Formula  Symmetry  Case  lab value  Functional  Remark  Result
Sc₆TiV₃Ag₂ intermetallic  I4mm, no. 107  -  -  DFT-PBEsol  not the ground state; doubtful  total magnetic moment per atom 0.58 Bohr magnetons per atom
ZrMnSb (zirconium manganese antimonide)  P4/nmm, no. 129  -  -  MACE-MPA-0 (machine-learned potential)  doubtful: it relaxed to a cell whose proportions differ from the given one's by over 8%  elastic stiffness c44 36.87 GPa; VRH Poisson's ratio 0.312; longitudinal sound velocity vl (polycrystalline) 4.495 km s⁻¹; shear sound speed (polycrystalline) 2.352 km s⁻¹; θD^el 291.6 K
Cd3ZnS2Te2  R3m  -  -  MACE-MPA-0 (machine-learned potential)  -  lowest q = 0 optical phonon frequency ν_opt (minus sign if imaginary) 26.68 cm⁻¹
TaMnSe₅ (tantalum manganese selenide)  P2₁/m, no. 11  no spin  -  r²SCAN+rVV10  -  cell volume per atom 20.7 Å³ per atom
PbGeSi  P3̄m1, no. 164  +2.4% biaxial strain in the (0001) plane  -  DFT-HSE06  -  N(E) within ~0.2 eV of EF 0.416 states/eV per atom; average in-plane stress (σxx + σyy)/2 (tensile > 0) -0.657 GPa
Hf₅CN₄  R3̄m, no. 166  -  -  DFT-PBEsol  -  cell volume per atom 11.6 Å³ per atom
PdGeS₂Se  C2/m, no. 12  +1.5% biaxial strain in the (010) plane  -  r²SCAN+rVV10  -  d_max from Se to its first coordination shell 2.441 Å; out-of-plane strain ε⊥ for the (010) orientation -0.305 %
GaB3N4  Imm2  at 4 GPa  -  r²SCAN+D4  -  electron effective mass m* 0.47 m_e
NaLiCa₂Cl₆ (sodium lithium calcium chloride)  R3, no. 146  -  -  DFT-HSE06  -  E_form -2.28 eV per atom
CdHg₂ZnTe₄ (cadmium mercury zinc telluride)  P4̄m2, no. 115  -  -  DFT-PBEsol  -  E_form -0.26 eV per atom
TaNb₂Al₁₂ intermetallic  Cm, no. 8  -  -  DFT-r2SCAN  -  mean Ta-site bond distance (CN = 10) 2.763 Å
Zn₂In₂S₂Se₃  P3̄m1, no. 164  -  -  DFT (LDA)  doubtful: the gap is so narrow that the bands may be inverted  hole eff. mass (directional harmonic avg.) 0.639 m_e
TiFePd₂ intermetallic  I4/mmm, no. 139  -  -  DFT (LDA)  -  N(E) within ~0.2 eV of EF 0.727 states/eV per atom; Fermi-surface average of vF 3.457 10⁵ m/s; spin polarization around the Fermi energy -48.52 %; largest on-site spin moment 2.310 μ_B
Sr₄Zr₃O₁₀ (strontium zirconium oxide)  I4/mmm, no. 139  +1% uniaxial strain along [100]  -  DFT-HSE06  -  theoretical Eg 4.77 eV
HfTa6Nb2  P-3m1  -  -  PET-OMat-S (machine-learned potential)  -  cell volume per atom 18.7 Å³ per atom
CdI2-type HfTe₂  -  +1.6% uniaxial strain along [11-20]  -  r²SCAN+rVV10  -  N(E) within ~0.2 eV of EF 0.149 states/eV per atom
V₂Cr₂Al₅ intermetallic  Immm, no. 71  -1% biaxial strain in the (001) plane  -  DFT-PBEsol  -  cell volume per atom 13.6 Å³ per atom
Pd₈Si₂Bi  C2/m, no. 12  -  -  rev-vdW-DF2  -  N(E) within ~0.4 eV of EF 0.405 states/eV per atom
Cd₃Zn₂Se₄Te  Imm2, no. 44  -  -  SevenNet-l3i5+D3(BJ) (machine-learned potential)  -  incompressibility 52 GPa
Ge₂N₂O  Cmc2₁, no. 36  +3.38% shear strain between [100] and [010]  -  DFT-PBEsol  -  hole eff. mass (directional harmonic avg.) 1.478 m_e; E_strained − E_unstrained 2.030 meV per atom; stress in shear 1.372 GPa
Al₂NP  R3m, no. 160  -  -  PET-MAD-S 1.6+D3(BJ) (machine-learned potential)  -  elastic stiffness c44 60.91 GPa; VRH Poisson's ratio 0.268; Vickers hardness (empirical model) 10.33 GPa; longitudinal sound velocity vl (polycrystalline) 8.787 km s⁻¹; shear sound speed (polycrystalline) 4.949 km s⁻¹; θD^el 669.1 K
Hf₂ReRh intermetallic  P4/mmm, no. 123  -  -  PBEsol+DMFT  -  largest local d moment surviving at long times in the paramagnet 0.031 μ_B; maximum equal-time d-shell moment 1.219 μ_B; quasiparticle mass enhancement factor m*/mb 1.037
Cs₂KMoF₆ (cesium potassium molybdenum fluoride)  Fm3̄m, no. 225  -  -  r²SCAN+rVV10  doubtful  electron effective mass m* 4.10 m_e
KNaLiAu₃P₂  R3m, no. 160  -  -  DFT-PBEsol  doubtful: the gap is so narrow that the bands may be crossed or inverted  theoretical minimum vertical band gap 0.250 eV
Ga2O3  C2/m  -  Ga2O3 (β): band gap = 4.6 eV (bulk sample, REELS)  DFT-HSE06  -  theoretical Eg 2.91 eV
Ge₂H₁₂Al₂N₂  P2₁/c, no. 14  -  -  r²SCAN+rVV10  -  electron effective mass m* 0.85 m_e
MgAlInHfO6  R3  -  -  DFT-PBEsol  -  lowest q = 0 optical phonon frequency ν_opt (minus sign if imaginary) 162.4 cm⁻¹; average high-frequency dielectric constant 4.031; static refractive index n(0) averaged over directions 2.008; Δn (ne − no) -0.029
Mg₂Cd₄Se₂S₃Te  Cm, no. 8  -  -  GW (G₀W₀@r²SCAN)  -  theoretical Eg 2.21 eV
CdZnSSe  P6₃mc, no. 186  +1% biaxial strain in the (10-10) plane  Cd0.5Zn0.5S0.5Se0.5 (wurtzite, P63mc): band gap = 2.43 eV (film, 300 K, optical transmission)  DFT-HSE06  -  theoretical Eg 2.15 eV
Ta2Pb  I4/mmm  -  -  PET-OMat-S (machine-learned potential)  -  lowest q = 0 optical phonon frequency ν_opt (minus sign if imaginary) 113.6 cm⁻¹
B2 NiAl  -  -  volume = 11.96 Å³/atom (diffraction)  DFT-HSE06  -  cell volume per atom 11.7 Å³ per atom
Nb₂VMo intermetallic  P4/mmm, no. 123  -  -  MACE-MPA-0 (machine-learned potential)  -  elastic stiffness c44 13.20 GPa; VRH Poisson's ratio 0.409; longitudinal sound velocity vl (polycrystalline) 5.303 km s⁻¹; shear sound speed (polycrystalline) 2.080 km s⁻¹; θD^el 276.1 K